Crystal & Symmetry & System & Method & Remark & Result & observed \\
\hline
HfZn3Ga3 & R-3m & Pb substituting for Ga, 1 in 12 & DFT (PBEsol) & - & electronic density of states near the Fermi level (within about 0.4 eV) 0.263 states/eV per atom & - \\
Sn$_2$TeS$_6$ & P$\bar{3}$1m, trigonal & two-dimensional crystal, 4-layer slab & HSE06+D3 & - & cleavage energy 0.22 J m⁻² & - \\
CdPb$_2$S$_3$ & Cmcm, orthorhombic & - & r2SCAN+SOC & doubtful: it includes the strain energy of another functional's geometry & E$_f$ -0.60 eV per atom & - \\
BiHgCsF$_6$ & P312, trigonal & neutral F self-interstitial (F$_{\mathrm{i}}$), supercell of 27 atoms & DFT (PBEsol) & - & total magnetic moment per cell 1 μ_B; largest atomic spin magnetic moment 0.141 μ_B & - \\
InZnAg$_2$ & I4/mmm, tetragonal & (100) face, slab thickness = 6.2 Å & DFT-LDA & doubtful & electronic density of states near the Fermi level (within about 0.2 eV) 0.508 states/eV per atom & - \\
Sr2LaFe3O9 & P-3m1 & - & HSE06 hybrid DFT & - & largest atomic spin magnetic moment 3.818 μ_B & Sr2LaFe3O9 (P-3c1): ordered moment 2.53 μB (for Fe, 5 K, neutron powder diffraction) \\
Sn$_2$Pb$_2$S$_3$Se & P4mm, tetragonal & (110) face, slab thickness = 11.7 Å & r2SCAN meta-GGA & - & calculated minimum direct band gap 1.426 eV & - \\
Mn$_4$YSi$_2$ & Cmmm, orthorhombic & - & r2SCAN-L & doubtful: it includes the strain energy of another functional's geometry & E$_f$ -0.42 eV per atom & - \\
Rh$_3$La$_2$Ge & R$\bar{3}$m, rhombohedral & neutral Rh-site vacancy (VRh), supercell of 24 atoms & r2SCAN meta-GGA & - & average outward displacement of the defect's nearest neighbors -0.001 Å; largest displacement of a host atom 0.248 Å & - \\
Ga$_2$PtLa & Cmcm, orthorhombic & - & r2SCAN meta-GGA & - & V/N 21.3 Å³/atom & - \\
AuAgCa$_2$As$_2$ & - & slab model of the (11$\bar{2}$0) surface, thickness ≈ 9 Å, Hg substituted for the outermost Ag & DFT-LDA & - & electronic density of states near the Fermi level (within about 0.2 eV) 0.357 states/eV per atom & - \\
VTl$_2$F$_6$ & Fm$\bar{3}$m, cubic & neutral F self-interstitial (F$_{\mathrm{i}}$), supercell of 36 atoms & r2SCAN meta-GGA & - & near-E$_F$ spin polarization 96.05 %; total magnetic moment per cell 3 μ_B; largest atomic spin magnetic moment 0.758 μ_B & - \\